* zincblende SiGe: PET-MAD-S 1.6 (machine-learned potential) G_VRH 47.42 GPa, polycrystalline Young's modulus (Hill) 118.3 GPa, elastic tensor component C11 123.9 GPa, elastic tensor component C12 55.10 GPa, elastic tensor component C44 58.81 GPa
* BaMgC2O6 (R-3m): DFT-r2SCAN CBM effective mass 0.92 m_e
* LaMn7O12 (C2/m): PBE+U formation enthalpy -2.26 eV/atom
* Li2SiO3 (Cmc21): DFT-PBE mean atomic volume 10.2 Å³ per atom; vs observed: volume 9.83 Å³/atom (298 K, diffraction)
* sodium lanthanum zirconium oxide NaLaZr₂O₆ (I4̄2m, no. 121), pressure: 4 GPa: DFT-PBEsol a-axis lattice constant 5.617 angstrom, c 8.281 angstrom, ρ_calc 5.597 g/cm3, mean nearest-neighbor separation 2.158 angstrom, avg. NN distance at the Zr site (6 neighbors) 2.070 angstrom
* GeSi₅N₈ (Pm, no. 6), uniaxially strained by +1% along [100]: DFT-PBE a-axis lattice constant 7.794 angstrom, cell length b 2.952 angstrom, c 7.737 angstrom, ρ_calc 3.507 g/cm3, mean nearest-neighbor separation 1.752 angstrom, shortest N nearest-neighbour distance 1.725 angstrom
* tin cadmium oxide SnCdO₂ (P4mm, no. 99): DFT (LDA) calculated Eg (direct) 1.021 eV
* DyRhIn₅ intermetallic (P4/mmm, no. 123): DFT-PBEsol net spin moment 0.64 Bohr magnetons per atom
* sodium lithium copper selenide NaLiCu₂Se₂ (P4mm, no. 99), uniaxially strained by +1.5% along [001]: DFT-PBEsol lowest zone-center optical phonon frequency (negative if imaginary) 66.25 1/cm
* tin platinum selenide SnPtSe₄, 2D sheet, +0.75% in-plane biaxial strain: PET-MAD-S 1.6 (machine-learned potential) strain energy 1.259 meV atom⁻¹, mean normal membrane stress (tension positive) 0.639 N/m
* GaAl₂B₂N₅ (Cm, no. 8), uniaxially strained by +2% along [001]: HSE06@PBE calculated electronic band gap 4.16 eV
* HfSnS₂Se₂, 2D sheet: DFT-PBE a-axis lattice constant 3.717 angstrom, cell length b 6.607 angstrom, mean nearest-neighbor separation 2.590 angstrom, thickness between the outermost atoms 3.091 angstrom, shortest S nearest-neighbour distance 2.507 angstrom, longest S bond length in the first coordination shell 2.804 angstrom
* Fe₄Co₃Ni intermetallic (Cmmm, no. 65), uniaxial [010] strain of +1.5%, laterally clamped: DFT-r2SCAN DOS within ~0.2 eV of EF 0.768 states/eV per atom, spin polarisation in the vicinity of the Fermi level -65.38 %, largest on-site spin moment 3.080 Bohr magnetons
* Zr4C3N (Pm-3m): DFT-PBE mean atomic volume 12.8 Å³ per atom
* SnGeTe₂ (R3̄m, no. 166), uniaxially strained by +2% along [112̄0]: PET-OMat-S (machine-learned potential) mean atomic volume 30.1 Å³ per atom
* strontium titanium niobium oxide Sr₂TiNbO₆ (P4/mmm, no. 123), uniaxially strained by +1.6% along [110]: DFT-r2SCAN a-axis lattice constant 4.002 angstrom, c 7.933 angstrom, ρ_calc 5.386 g/cm3, mean nearest-neighbor separation 2.139 angstrom, shortest Sr nearest-neighbour distance 2.736 angstrom, longest Sr bond length in the first coordination shell 2.901 angstrom
* FeGa₂ intermetallic (P4/mmm, no. 123): RPBE net spin moment 0.71 Bohr magnetons per atom
* In3SbP2 (I-4m2): DFT-PBE lowest zone-center optical phonon frequency (negative if imaginary) 42.09 1/cm
* vanadium aluminum nitride V₃Al₂N (P4₁32, no. 213): TPSS DOS within ~0.4 eV of EF 0.581 states/eV per atom
* zincblende aluminum phosphide: LAK mean atomic volume 20.8 Å³ per atom
* Si₈C₃Ge₅ (Cm, no. 8), ε_biax = -1.2% in the (001) plane: GFN1-xTB (tight binding) calculated electronic band gap 0.00 eV
* ruthenium (Im3̄m, no. 229): DFT-r2SCAN mean atomic volume 14.0 Å³ per atom; vs observed: Ru (P63/mmc): volume 13.57 Å³/atom (diffraction)
* barium bismuth niobium oxide Ba₂BiNbO₆ (P4/mmm, no. 123), pressure: 7.5 GPa: DFT-r2SCAN volume strain εV -5.113 %
* Sr2TiPbO6 (Amm2): DFT-PBE formation enthalpy -2.32 eV/atom